Computed values

When a sheet of Hf3Zr2S8Te2 (Cm) (2 layers) is calculated with optPBE-vdW, the ionization energy is 5.3 eV. When neutral V_Mn in MnPt2Cu5 (#55) (supercell size: 32 atoms, reference: pure elements) is calculated with r2SCAN, the formation enthalpy is 2.1 eV. When an atomically thin sheet of 1T-NbTe2 (4 ML) is calculated with HSE06+D3(BJ), the mean density of states in a window of roughly ±0.2 eV centred on E_F is 0.532 states/eV per atom. We ran r2SCAN on the (010) surface of InAl3P3As (#8) (9.9 Å thick film) and found that its calculated band gap is 1.4 eV. We ran r2SCAN+SOC on Zr2Zn3 (Cmcm) and found that its mean density of states in a window of roughly ±0.2 eV centred on E_F is 0.866 states/eV per atom. When PbSe0.5Te0.5 (alloy, Fm-3m) is measured, the band gap is 0.3 eV (300 K, optical gap). We ran mBJ on Pb2SeTe (#74) and found that its calculated widest DOS gap near the Fermi level E_F is 0.704 eV and its calculated highest occupied to lowest unoccupied eigenvalue gap is 0.704 eV. When a slab model of the (100) surface of Zr2PdH2 (thickness of about 8 Å, with substitution of the outermost H by O) is calculated with PBEsol, the thickness t measured between outermost atomic centres is 6.850 Å and the nearest-neighbor distance between a substituted site and the rest of the film is 2.029 Å. When Ba3TaNbTiO9 (#156) is calculated with PBEsol+DMFT, the largest persistent d-electron local moment in the paramagnet is 0.324 μB, the maximum instantaneous local moment of a d shell is 1.500 μB and the ratio of the quasiparticle effective mass to the band mass is 1.325. We ran HSE06 on Sn_Pb (4-fold site) in Pb7F12Br2 (#174) (substituted fraction x = 1/14) and found that its calculated widest DOS gap near the Fermi level E_F is 4.594 eV and its calculated highest occupied to lowest unoccupied eigenvalue gap is 4.594 eV. When orthorhombic Bi2SiO5 (#36) is calculated with r2SCAN, the strong optical absorption onset E_onset at 10 μm⁻¹ is 4.824 eV, the reflectivity at 589 nm is 14.44 %, the refractive index n (λ = 589 nm) is 2.225, the absorption index k at 589 nm is 0.000, the refractive index n (λ = 193 nm) is 2.581 and the absorption index k at 193 nm is 1.299. We ran PBEsol on RbPtO6I (P312) and found that its c33 is 51.06 GPa, its c44 is 13.48 GPa, its isotropic Poisson ratio (VRH) is 0.305, its longitudinal wave velocity of the polycrystalline aggregate is 4.001 km s⁻¹, its shear sound speed (polycrystalline) is 2.121 km s⁻¹ and its elastic-constant Debye temperature T_D is 277.0 K. We ran r2SCAN on the (101) surface of IrPtSn4 (#123) (7.4 Å thick film) and found that its E_surf is 0.7 J/m².